Simulation summary

With PBE+D3(BJ), we obtain for tolbachite (CuCl2) a largest on-site spin moment of 0.497 μB. In the lab, CuCl2 (C2/m) shows an ordered moment of 0.5 μB (monoclinic layered, for Cu, 2 K, neutron powder diffraction).

Calculations on Mg2CdZn2CuO6 in Cm with DFT (PBE) yield a largest on-site spin moment of 0.583 μB and a mixing enthalpy with respect to Cm Mg2CdZn3O6 and Cm Mg2CdCu3O6 of 12.34 meV atom⁻¹.

Calculations on a sheet of CrOBr with DFT (r2SCAN) yield a largest on-site spin moment of 2.453 μB.

With DFT (PBEsol), we obtain for neutral interstitial tin in Cu2CoSnS4 in I-42m (32-atom supercell) a largest on-site spin moment of 1.617 μB.

With DFT (r2SCAN), we obtain for a neutral B interstitial in w-BN in P63mc (48-atom cell) (remark: doubtful) a largest on-site spin moment of 0.386 μB.

Calculations on a neutral vacant arsenic site in c-BAs (54-atom supercell) with DFT (r2SCAN) yield a largest on-site spin moment of 0.104 μB.

With RPBE, we obtain for neutral antisite antimony on the gallium sublattice (site 3 of 3) in GaAlSb2 in P3m1 (36-atom supercell) a largest on-site spin moment of 0.001 μB.

With DFT (PBE), we obtain for a neutral vacant zirconium site in ZrTiO4 in I-4m2 (30-atom supercell) (remark: doubtful) a largest on-site spin moment of 0.982 μB.

Calculations on a neutral O vacancy (1-fold site) in alpha-VSO5 in P4/n (28-atom cell) with DFT (PBEsol) (remark: doubtful: two programs disagree under PBEsol) yield a largest on-site spin moment of 1.251 μB.

With DFT (PBE), we obtain for orthorhombic CrVO4 a largest on-site spin moment of 2.301 μB. In experiments on it, the ordered moment is 2.1 μB (powder, for Cr, 4.2 K, low-resolution neutron diffraction).

With r2SCAN+D3(BJ), we obtain for a hafnium substitutional on lanthanum in Sr2LaRuO6 in R-3 (1/4 substitution) (remark: not the ground state) a largest on-site spin moment of 1.634 μB.

With DFT (PBEsol), we obtain for CuAlSnO4 in Imma a largest on-site spin moment of 0.112 μB.

Calculations on NiWO4 in P2/c with revPBE yield a largest on-site spin moment of 1.576 μB. In the lab, it shows an ordered moment of 2.25 μB (for Ni, by neutron diffraction, on a single crystal).

With DFT (PBEsol), we obtain for Fe3Sn(0001) in P6_3/mmc (6.4 Å thick) a largest on-site spin moment of 2.310 μB.

With rev-vdW-DF2, we obtain for a neutral vacant tungsten site in WMoSTe3 in P-3m1 (36-atom supercell) a largest on-site spin moment of 0.000 μB.

Calculations on a neutral vacant silicon site (site 3 of 3) in Ge3Si3N8 in Pm (28-atom supercell) with revPBE+D3(BJ) yield a largest on-site spin moment of 0.587 μB.